Simulation summary

[r²SCAN] monoclinic rubidium hydrogen sulfide (P21/m): bulk modulus K = 14 GPa
[r²SCAN] ν-DyBO3 (P-1): bulk modulus K = 113 GPa
[r2SCAN+U] tetragonal FeIrO4 (I41md): bulk modulus K = 225 GPa
[r²SCAN] rhombohedral Sr3Ir2O9 (R-3c): bulk modulus K = 91 GPa
[r²SCAN] orthorhombic calcium pyroantimonate (Imma): bulk modulus K = 156 GPa; vs observed: bulk modulus = 154.6 GPa (295 K, high-pressure X-ray diffraction to 9.23 GPa)
[r²SCAN] monoclinic Ag4Ga (P21/m): bulk modulus K = 100 GPa
[r²SCAN] rhombohedral Ca2Rh3P (R-3m): bulk modulus K = 133 GPa
[r2SCAN+U] ScV2O6 (Cm): bulk modulus K = 136 GPa
[r2SCAN+U] orthorhombic Sr(VO)2(PO4)2 (Fdd2): bulk modulus K = 117 GPa
[r²SCAN] orthorhombic RbSbTeO6 (Imma): bulk modulus K = 128 GPa
[r2SCAN+rVV10] orthorhombic TiSCl (Pmmn): bulk modulus K = 33 GPa
[r²SCAN] monoclinic KV3O7 (C2/m): bulk modulus K = 73 GPa
[r²SCAN] tetragonal Ca3Ni4B4N3 (I4/mmm): bulk modulus K = 152 GPa
[r2SCAN+U] iron(III) vanadate-I: bulk modulus K = 97 GPa; vs observed: bulk modulus = 80 GPa (give or take 4, by x-ray diffraction under pressure, on a single crystal)
[r²SCAN] tetragonal LaFeRhSi2 (I-4m2): bulk modulus K = 110 GPa
[r²SCAN] cubic aluminum antimonide (F-43m): bulk modulus K = 56 GPa; vs observed: bulk modulus = 59.3 GPa (sphalerite, 300 K, from elastic constants, ultrasonic wave propagation)
[r2SCAN+rVV10] orthorhombic Ba3As4 (Fdd2): bulk modulus K = 37 GPa
[r²SCAN] monoclinic Tl2CuAsO4 (P21): bulk modulus K = 23 GPa
[r2SCAN+rVV10] tetragonal Mg2ZrSn (P4/mmm): bulk modulus K = 75 GPa
[r²SCAN] LaAgOSe (P4/nmm): bulk modulus K = 74 GPa
[r²SCAN] cubic Co3Al3Si4 (Im-3m): bulk modulus K = 160 GPa
[r²SCAN] Heusler Ni2MnGe (Fm-3m): bulk modulus K = 174 GPa
[r²SCAN] rocksalt strontium telluride (Fm-3m): bulk modulus K = 35 GPa; vs observed: bulk modulus = 40 GPa (powder, high-pressure X-ray diffraction)
[r²SCAN] tetragonal Sr4As2O (I4/mmm): bulk modulus K = 51 GPa